First-principles data

formula & space group & system & method & remark & atomic volume [A^3/atom] & experimental value \\
\hline
rock-salt InAs & Fm-3m & at 4 GPa & DFT-LDA & - & 21 & InAs (F-43m) at ambient pressure: volume = 27.79 Å³/atom (diffraction) \\
GaCrF$_{6}$ & P3, No. 143 & - & MACE-MPA-0 (machine-learned potential) & - & 13 & - \\
Sn$_{2}$CdMgPb$_{2}$Se$_{6}$ & C2, No. 5 & (010) plane strained biaxially by -1.5% & r2SCAN meta-GGA & - & 26 & - \\
Hg$_{3}$Pt$_{3}$La$_{2}$ & Amm2, No. 38 & (001) plane strained biaxially by -1.6% & DFT (PBEsol) & - & 22 & - \\
InHg$_{2}$LiSe$_{2}$S$_{2}$ & P$\bar{4}$, No. 81 & (001) plane strained biaxially by +2% & PET-OMAD-S (machine-learned potential) & - & 26 & - \\
Cu$_{6}$PtNi & P4/mmm, No. 123 & - & PET-OMat-S (machine-learned potential) & - & 12 & - \\
C$_{8}$H$_{4}$N$_{2}$S$_{2}$ & P2$_{1}$/c, No. 14 & at 3 GPa & r2SCAN+D3(BJ) & - & 10 & C8H4N2S2 (P21/c) at ambient pressure: volume = 11.69 Å³/atom (153 K, diffraction) \\
AlCuRu$_{2}$ & P4/mmm, No. 123 & - & r2SCAN meta-GGA & - & 13 & - \\
V$_{2}$W$_{2}$STe$_{7}$ & P3m1, No. 156 & - & r2SCAN+rVV10 & - & 25 & - \\
C$_{5}$H$_{12}$Cl$_{2}$N$_{4}$OZn & P$\bar{1}$, No. 2 & at 3 GPa & PET-OMat-S+D3(BJ) (machine-learned potential) & - & 9 & C5H12Cl2N4OZn (P-1) at ambient pressure: volume = 11.14 Å³/atom (100 K, diffraction) \\
HfCaS$_{3}$ & R$\bar{3}$, No. 148 & - & DFT (PBEsol) & - & 23 & - \\
Hg$_{2}$Ca$_{3}$As$_{4}$ & C2/m, No. 12 & - & SOGGA & - & 23 & - \\
Au$_{2}$Mn & I4/mmm, No. 139 & - & PET-OMat-S (machine-learned potential) & - & 17 & - \\
Hg$_{3}$Mg$_{3}$Se$_{5}$Te & P3m1, No. 156 & - & PET-OMat-S+D3(BJ) (machine-learned potential) & - & 29 & - \\
NiMgPI & Pmm2, No. 25 & - & DFT (PBEsol) & - & 24 & - \\
Ru$_{2}$MoNb$_{3}$ & P4/mmm, No. 123 & [001] axis strained uniaxially by +1.5% & DFT (PBEsol) & - & 16 & - \\
Ni$_{2}$ZnLu$_{2}$ & Immm, No. 71 & - & optPBE-vdW & - & 18 & - \\
AlRu$_{5}$Ti$_{4}$ & P4/mmm, No. 123 & [100] axis strained uniaxially by -2.4% & r2SCAN meta-GGA & - & 14 & - \\
AlRhPu & P$\bar{6}$2m, No. 189 & - & r2SCAN meta-GGA & not the ground state & 19 & - \\
Fe3Pd5 & P4/mmm & -2.4% uniaxial strain along [100] & PET-OMat-S (machine-learned potential) & - & 14 & - \\
MgLa3Mn & Pm-3m & - & MACE-MPA-0 (machine-learned potential) & - & 31 & - \\
RbCoO6Cl & P312 & - & MACE-MPA-0 (machine-learned potential) & - & 14 & - \\
MnAl & Pm-3m & - & CHGNet 0.3.0 (machine-learned potential) & - & 13 & - \\
RhPd$_{3}$La$_{4}$ & P$\bar{1}$, No. 2 & - & DFT (PBEsol) & - & 24 & - \\
Nb$_{4}$SrBaO$_{12}$ & P2/m, No. 10 & - & DFT (PBEsol) & - & 13 & - \\
Ga$_{2}$Cu$_{3}$Pt$_{2}$ & R3m, No. 160 & [0001] axis strained uniaxially by +3% & r2SCAN meta-GGA & - & 14 & - \\
Eu2SiN2O2 & P-3m1 & - & SevenNet-0 (machine-learned potential) & - & 17 & - \\
LuMg$_{5}$ & P4/mmm, No. 123 & - & DFT (PBEsol) & - & 23 & - \\
Al$_{2}$CuMo & P4/mmm, No. 123 & (100) plane strained biaxially by -2.4% & PET-MAD-S 1.6 (machine-learned potential) & - & 13 & - \\
CuMo$_{2}$Nb$_{3}$ & P4/mmm, No. 123 & - & r2SCAN+SOC & - & 16 & - \\
Al$_{6}$Sr & P4/mmm, No. 123 & - & DFT (PBEsol) & - & 22 & - \\
Pd$_{3}$Au & Cmmm, No. 65 & at 1.5 GPa & DFT (PBEsol) & - & 15 & - \\